First-principles data

compound, symmetry, system, method, remark, result, lab value
Sr2GeO4, I4/mmm, +1% biaxial strain in the (001) plane, HSE, -, calculated band-gap energy 4.4 eV, -
Ba₂SrCu₆Ga₃, C2/m, -, r²SCAN, doubtful, electronic density of states near the Fermi level (within about 0.4 eV) 0.538 states/eV per atom, -
As₂S₂Te, R3m, -, r2SCAN+rVV10, -, ρ 4.996 g/cc; ⟨dNN⟩ 2.646 Å; a 3.763 Å; c lattice constant 27.77 Å; average nearest-neighbor distance at the 6-coordinate As site 2.675 Å, -
Hf₆NiAl₂, P-62m, -, GGA-PBEsol, -, softest optical mode frequency at q = 0 (negative if unstable) 91.71 1/cm, -
Rb₃LaF₆, C2/m, -, WC, doubtful: it includes the strain energy of another functional's geometry, E_f -3.2 eV atom⁻¹, -
Zr₂RuAl₃, R-3m, -, r²SCAN, -, room-temperature resistivity 47 μΩ-cm, -
CuCNSe, P6₃mc, -, r²SCAN, -, E_f 0.2 eV atom⁻¹, -
Pd₃PtSi₈, Pm-3m, -, r²SCAN, -, electronic density of states near the Fermi level (within about 0.4 eV) 0.275 states/eV per atom, -
CaSn₂Br₆, R-3m, on the lattice of CaPb2Br6, r2SCAN+rVV10, -, calculated band-gap energy 2.2 eV, -
Ga₂Al₂PAs₃, Fmm2, -, WC, -, average volume per atom 22 Å^3/atom, -
Cs₂CdSnI₆, Fm-3m, -, BEEF-vdW, -, shear modulus (VRH average) 7.36 GPa; Young's modulus (Voigt–Reuss–Hill average) 19.18 GPa; c11 28.45 GPa; c12 10.13 GPa; c44 6.35 GPa, -
CdHgSSe, R3m, -, Stillinger-Weber (force field), -, softest optical mode frequency at q = 0 (negative if unstable) 41.28 1/cm, -
ZnGa₃, I4/mmm, -, GGA-PBEsol, -, electronic density of states near the Fermi level (within about 0.2 eV) 0.366 states/eV per atom; average Fermi velocity 14.66 10⁵ m/s; orientationally averaged unscreened plasma frequency 11.61 eV; in-plane Drude plasma frequency 11.84 eV; Drude plasma energy ħω_p along the c axis 11.15 eV; direction-averaged ρλ 5.898 10⁻¹⁶ Ω m², -
Li₃TaO₄, C2/m, -, BLYP, -, average volume per atom 10 Å^3/atom, "Li3TaO4 (C2/c): volume = 9.43 Å³/atom (293 K, diffraction)"
CdInAsS, R3m, -, HSE, -, calculated band-gap energy 0.8 eV, -
monoclinic WO3, P21/c, -2% uniaxial strain along [100], GGA-PBEsol, -, softest optical mode frequency at q = 0 (negative if unstable) 35.48 1/cm, -
Cs₅K₃S₂Se₂, Cm, +2.4% uniaxial strain along [100], HSE, -, calculated band-gap energy 2.8 eV, -
Cs₂CdZnF₆, Fm-3m, -, HSE, -, highest zone-center phonon frequency of the computed cell 443.4 1/cm, -
Ru₂O₃, R-3c, -, r2SCAN+D3(BJ)-ATM, -, E_f -0.9 eV atom⁻¹, -
YPt₃P, P4mm, -3% biaxial strain in the (001) plane, optB86b-vdW, without LO-TO splitting, highest optical phonon frequency at Γ 446 1/cm, -
YLuV₂O₈, I-4, -, r²SCAN, -, hole effective mass mh* harmonically averaged over directions 2.174 m₀; shear modulus (VRH average) 65.99 GPa; Young's modulus (Voigt–Reuss–Hill average) 174.1 GPa; c11 269.0 GPa; c12 131.0 GPa, -
SnGe, P6₃mc, -, r²SCAN, "metallic, and in good metals electrons carry most of the heat; the lattice part leaves out scattering by electrons, so may be too high", softest optical mode frequency at q = 0 (negative if unstable) 37.84 1/cm; average lattice thermal conductivity at 300 K 30.40 W m⁻¹ K⁻¹; in-plane (⊥ c) lattice thermal conductivity at 300 K 31.43 W m⁻¹ K⁻¹; lattice thermal conductivity κL along c at 300 K 28.34 W m⁻¹ K⁻¹; average κL at 300 K (isotopically pure) 32.98 W m⁻¹ K⁻¹, -
YAu2Si2, I4/mmm, on the lattice of YCu2Si2, LDA, -, calculated band-gap energy 0.0 eV, -
Cs₃RbPd₂Te₄, C2, at 2 GPa, r²SCAN, without LO-TO splitting, highest optical phonon frequency at Γ 202 1/cm, -
Be₂LiGaSe₄, I-42m, -, MACE-MPA-0+D3(BJ) (machine-learned potential), -, E_f -0.8 eV atom⁻¹, -
CaGaH₅, P2₁, -, GGA-PBEsol, -, softest optical mode frequency at q = 0 (negative if unstable) 26.93 1/cm, -
In2Al3P2As3, R3m, -, PET-MAD-S 1.6 (machine-learned potential), -, c44 31.41 GPa; Poisson's ratio νH in the Hill approximation 0.273; Vickers hardness predicted by an empirical model 5.366 GPa; longitudinal sound speed in the polycrystalline material 5.248 km/s; polycrystalline shear wave velocity 2.934 km/s; ΘD (elastic) 337.0 K, -
LaCa4Mg, P4/mmm, -, HSE, -, average volume per atom 39 Å^3/atom, -
AgIn₂PS₂, I-4m2, -, GGA-PBEsol, -, B0 64 GPa, -
Ti₃W₃Al₂C₄, P3m1, -, GGA-PBEsol, -, electronic density of states near the Fermi level (within about 0.4 eV) 0.379 states/eV per atom; shear modulus (VRH average) 147.5 GPa; Young's modulus (Voigt–Reuss–Hill average) 363.4 GPa; c11 415.6 GPa; c12 130.3 GPa; c13 139.9 GPa, -
LiVF₆, Fm-3m, -, mTASK, -, calculated smallest valence-to-conduction band gap at the same k-point 4.152 eV, -
Sc2AlN3, P-3m1, -, MACE-MPA-0 (machine-learned potential), -, average volume per atom 11 Å^3/atom, -